Computed values

WC run on (111) L12 Fe3Pt surface, 8.5-Å-thick slab finished: magnetization M = 2.10 μ_B/atom
PW91 run on (111) cubic CoCu3 surface (space group No. 221), 8.2-Å-thick slab finished: magnetization M = 0.33 μ_B/atom
LDA run on (0001) hcp cobalt surface (space group No. 194), 4.0-Å-thick slab finished: magnetization M = 1.72 μ_B/atom
GGA-PBE run on MnNiAlSi (space group F-43m), (110) surface, 8.0 Å film finished: magnetization M = 0.36 μ_B/atom
LDA run on NbMn, thin film exposing the (010) face, film thickness ~11 Å, {110}-oriented with respect to the parent cubic axes, Fe in place of the outermost Mn finished: magnetization M = 0.39 μ_B/atom
LDA run on L12 Ni3Fe (space group No. 221) finished: magnetization M = 1.15 μ_B/atom [experiment: saturation moment per atom = 1.2 μB (Cu3Au type, 0 K, ordered state)]
GGA-PBE run on Mo2Fe (space group Fmmm), (001) surface, 19.3 Å film finished: magnetization M = 0.75 μ_B/atom
LDA run on vanadium disilicide, thin film exposing the (0001) face, approximately 8 Å thick finished: magnetization M = 0.10 μ_B/atom
GGA-PBEsol run on tetragonal lithium manganese phosphate (space group No. 82) finished: magnetization M = 0.71 μ_B/atom
GGA-PBE run on (111) L12 Pt3Ni surface (space group No. 221), 4.5-Å-thick slab (remark: not the ground state) finished: magnetization M = 0.40 μ_B/atom
GGA-PBE run on Heusler Ni2MnSn finished: magnetization M = 1.04 μ_B/atom [experiment: saturation moment per atom = 1.012 μB (saturation magnetisation)]
LDA run on (001) C38-type manganese aluminum germanide surface, 11.7-Å-thick slab finished: magnetization M = 0.63 μ_B/atom
GGA-PBEsol run on WMo2, thin film exposing the (001) face, film thickness ~13 Å, {110}-oriented with respect to the parent cubic axes, Co in place of the outermost Mo (remark: doubtful) finished: magnetization M = 0.34 μ_B/atom
GGA-PBEsol run on (110) orthorhombic CoPd2Ni surface (space group No. 25), 6.4-Å-thick slab finished: magnetization M = 0.85 μ_B/atom
r²SCAN run on orthorhombic RhCo2Ni (space group No. 25) finished: magnetization M = 1.36 μ_B/atom
HSE run on cubic Cs3CoF6 (space group No. 225) (remark: not the ground state) finished: magnetization M = 0.40 μ_B/atom
r²SCAN run on W2NbVO8 (space group Cmm2) finished: magnetization M = 0.15 μ_B/atom
r²SCAN run on (0001) hexagonal close-packed nickel surface, 12.1-Å-thick slab (remark: doubtful: the cells may be in different spin or electronic states, so their differences needn't come from the stated change) finished: magnetization M = 0.69 μ_B/atom
GGA-PBEsol run on MnW3 (space group Fm-3m) (remark: doubtful) finished: magnetization M = 0.17 μ_B/atom
GGA-PBEsol run on MnZnO2 (space group P-6m2), (11-20) surface, 5.3 Å film (remark: not the ground state) finished: magnetization M = 1.21 μ_B/atom
r²SCAN run on (100) orthorhombic calcium ruthenium trioxide surface (space group No. 62), 5.5-Å-thick slab finished: magnetization M = 0.40 μ_B/atom
SCAN run on CsCrP2Te7 (space group C2) finished: magnetization M = 0.27 μ_B/atom
GGA-PBEsol run on zirconium, thin film exposing the (10-10) face, t ≈ 11 Å, outermost Zr atoms replaced with Ti finished: magnetization M = 0.30 μ_B/atom
r2SCAN+rVV10 run on monoclinic MgCuClBr3 (space group No. 8), 2D slab, 2L finished: magnetization M = 0.17 μ_B/atom